With AFQMC, we obtain for rock-salt MgS (space group Fm-3m) (on the r2SCAN structure) (remark: in a supercell of 8 atoms, carried to the infinite crystal by the RPA) an average volume per atom of 17.4 A^3/atom. Experimentally, it has a volume of 17.61 Å³/atom (diffraction). Calculations on KIn(TeO3)2 (space group Pnma) with BLYP yield an average volume per atom of 18.5 A^3/atom. Measurements on KIn(TeO3)2 (Pnma) find a volume of 16.01 Å³/atom (298 K, diffraction). Calculations on cubic caesium lead chloride (r2SCAN+rVV10 optimized structure) with AFQMC (remark: in a supercell of 5 atoms, carried to the infinite crystal by the RPA) yield an average volume per atom of 35.1 A^3/atom. Experiment gives it a volume of 35.22 Å³/atom (diffraction). With OFR2, we obtain for CrAs (space group Pnma) an average volume per atom of 15.4 A^3/atom. In the lab, CrAs (Pnma) shows a volume of 15.57 Å³/atom (diffraction). With PET-MAD (a learned potential that was trained on r²SCAN), at its own relaxed structure and not DFT's, we obtain for full-Heusler Ru2TiSi an average volume per atom of 13.2 A^3/atom. With AM05, we obtain for C14 HfMn2 (space group P63/mmc) an average volume per atom of 13.4 A^3/atom. Experiment gives it a volume of 14.79 Å³/atom (diffraction). Calculations on LuAu2 (space group I4/mmm, tetragonal) with AM05 yield an average volume per atom of 19.3 A^3/atom. Calculations on 1T-nickel ditelluride with HSE06+D3 (remark: D3 may have made this false) yield an average volume per atom of 21.1 A^3/atom. Experiment gives it a volume of 22.94 Å³/atom (diffraction). Calculations on mercury thiochromite (space group Fd-3m, cubic) with OFR2 yield an average volume per atom of 19.1 A^3/atom. Calculations on PbCl2-type barium dibromide with LAK yield an average volume per atom of 35.4 A^3/atom. Measurements on it find a volume of 33.90 Å³/atom (diffraction). Calculations on muriate of potash with r²SCAN0 yield an average volume per atom of 31.1 A^3/atom. When it is measured, the volume is 30.94 Å³/atom (diffraction). With revTPSS, we obtain for ammonium chloride phase III an average volume per atom of 9.6 A^3/atom. Calculations on jadarite (NaLiHSiB3O8) with PBE0 yield an average volume per atom of 10.0 A^3/atom. In experiments on NaLiHSiB3O8 (P21/c), the volume is 9.90 Å³/atom (298 K, diffraction). With revPBE, we obtain for BaEu2ZnO5 (space group Pnma, orthorhombic) an average volume per atom of 15.2 A^3/atom. In experiments on it, the volume is 14.48 Å³/atom (diffraction). With r²SCANh, we obtain for LaRu4Sb12 (space group Im-3, cubic) an average volume per atom of 23.7 A^3/atom. With B3LYP, we obtain for auric chloride (space group P21/c, monoclinic) (remark: it relaxed far from the starting structure) an average volume per atom of 57.6 A^3/atom. As measured, AuCl3 (P21/c) has a volume of 26.81 Å³/atom (diffraction). Calculations on L12 scandium trialuminide with r²SCAN+D4 yield an average volume per atom of 16.9 A^3/atom. With HSE06+D3, we obtain for defect stannite HgIn2Te4 an average volume per atom of 33.2 A^3/atom. Experimentally, HgIn2Te4 (I-4) has a volume of 33.81 Å³/atom (diffraction). With RPBE, we obtain for PbCl2-type thorium disulphide (space group Pnma, orthorhombic) an average volume per atom of 23.1 A^3/atom. In the lab, it shows a volume of 22.25 Å³/atom (diffraction). Calculations on C40 tantalum disilicide with PBE+D3 yield an average volume per atom of 14.2 A^3/atom. Experimentally, it has a volume of 14.47 Å³/atom (diffraction). Calculations on orthorhombic lithium gallium disulfide with r²SCAN+D3 yield an average volume per atom of 19.6 A^3/atom. As measured, LiGaS2 (Pna21) has a volume of 19.90 Å³/atom (diffraction). With DFT (r2SCAN), we obtain for zinc monoarsenide (space group Pbca, orthorhombic) an average volume per atom of 19.4 A^3/atom. As measured, it has a volume of 19.46 Å³/atom (100 K, diffraction). Calculations on TlTiO(PO4) (space group Pna21) with B3LYP yield an average volume per atom of 14.3 A^3/atom. In the lab, TlTiO(PO4) (Pna21) shows a volume of 13.72 Å³/atom (293 K, diffraction). With BEEF-vdW, we obtain for Co2TiSi (space group Fm-3m, cubic) an average volume per atom of 11.9 A^3/atom.